Simulation summary

Calculations on GaB3P4 in Cm with SCAN (remark: doubtful: it includes the strain energy of another functional's geometry) yield an E_f of -0.29 eV atom⁻¹.

With HSE06@PBE, we obtain for KInClBr in P4mm (constrained to the TlInClBr lattice) a calculated minimum direct band gap of 3.636 eV.

With GGA-PBE, we obtain for CuZn3O4 in Pm a density of 5.469 g/cm^3, an average nearest-neighbor distance of 1.979 angstrom, a unit cell dimension a of 5.331 angstrom, a lattice constant b of 3.245 angstrom, a c-axis length of 5.681 angstrom and a β (conventional cell) of 90.29 degrees.

Measurements on unstrained AlSb (F-43m) find a volume of 28.86 Å³/atom (diffraction). With GGA-PBEsol, we obtain for zincblende AlSb ((001) biaxial strain, ε = -1.5%) a mean atomic volume of 28.7 A^3/atom.

Calculations on Sr2ZrFeO6 in Fm-3m with GGA-PBE (remark: doubtful) yield a near-Fermi-level density of states (DOS, window half-width ≈ 0.2 eV) of 0.363 states/eV per atom, a spin polarisation in the vicinity of the Fermi level of -99.98 % and a maximum spin magnetic moment on a single atom of 1.605 μ_B.

In experiments on Fe4N (E2_1 cubic, Pm-3m), the density is 7212 kg/m³, or 7.212 g/cm³. In experiments on Fe4N (γ' (cubic), Pm-3m), a = 3.8 Å. Calculations on Fe4N in Pm-3m (magnetic ordering: ferromagnetic) with GGA-PBEsol yield a unit cell dimension a of 3.700 angstrom, a density of 7.781 g/cm^3 and an average nearest-neighbor distance of 2.003 angstrom.

Calculations on MoReS2Te2 in Imm2 (+3% (001) biaxial strain, out-of-plane dimension fixed) with GGA-PBE yield a calculated band-gap energy of 0.00 eV.

Calculations on Ba2HgZnO4 in P2 ((100) biaxial strain, ε = +4.5%) with GGA-PBE (remark: doubtful) yield an energy relative to the unstrained structure of 22.06 meV per atom.